PBEsol run on Cd₂HgSeTe₂(112̄0) slab [P3m1, no. 156], 9.0 Å film finished: ionization potential = 5.24 eV
WC run on Ga₃PAs₂ [P3m1, no. 156], neutral P_{Ga} defect (site 3 of 6), 36-atom cell finished: theoretical gap between filled and empty levels = 0.033 eV
PBE+D3(BJ) run on WMoSe4 [C2/m], sheet, 1 layer finished: cleavage energy = 0.57 J/m²
PBEsol run on MnHgSSe [P3m1], (11-20) surface, 4.1 Å film finished: largest spin moment on one atom = 3.984 μB
PBE run on Ga₂AlN₃ [R3, no. 146] finished: lattice constant a = 5.521 Å, lattice constant c = 15.54 Å
PBEsol run on ZrWC [P3m1, no. 156] (remark: without LO-TO splitting) finished: top optical phonon = 632 cm⁻¹
LDA run on Al₂B₂N₂AsP [Pmm2, no. 25] (remark: doubtful: it includes the strain energy of another functional's geometry) finished: energy of mixing from AlBNAs and AlBNP in the P-6m2 structure = -4.601 meV/atom
LDA run on BiSb₃Te₆ [Cm, no. 8], 2D sheet, 2 layers finished: ionization potential = 4.81 eV
r2SCAN run on Cs2PdI6 [I4/mmm], (100) surface, 4.4 Å film finished: surface energy = 0.14 J/m²
r2SCAN run on CSi₃ [Cm, no. 8] finished: density of states within about 0.4 eV of the Fermi level = 0.133 states/eV per atom
MEAM (force field) run on Mn [Fm-3m] finished: volume = 12.5 Å³ per atom [measured: Mn (I-43m): volume 12.21 Å³/atom (298 K, diffraction)]
PET-MAD-S 1.6+D3(BJ) (machine-learned potential) run on AlNbAs₂Br₂ [Pm, no. 6] finished: lowest optical phonon at the zone centre (negative if imaginary) = 67.88 cm⁻¹
PET-OMAD-S (machine-learned potential) run on VMo₃Te₈ [Pm, no. 6], P_{Te} defect (site 4 of 8), 1 in 16 (remark: doubtful: it includes the strain energy of another functional's geometry) finished: substitution energy = 0.33 eV
PBE run on ordered Na₀.₇₅Li₀.₂₅Ta₀.₅Nb₀.₅O₃ [Cm, no. 8] finished: density = 4.129 g/cm³, mean distance to the nearest neighbour = 1.952 Å, lattice constant a = 13.72 Å, lattice constant b = 7.091 Å, lattice constant c = 8.126 Å, β of the conventional cell = 123.9 °
PBE+D3(BJ) run on BiAsSeTe₂ [R3m, no. 160], 2D sheet, 2 layers (remark: doubtful) finished: electron affinity = 4.55 eV
r2SCAN run on wolframite-type ScTaO₄(010) slab [P2/c, no. 13], 11.3 Å film finished: surface energy = 1.04 J/m²